Compound & Symmetry & Method & Average volume per atom [Å³ per atom] & measured \\
\hline
GeCrTe3 & R-3 & rVV10 & 29.0 & volume = 27.36 Å³/atom (270 K, diffraction) \\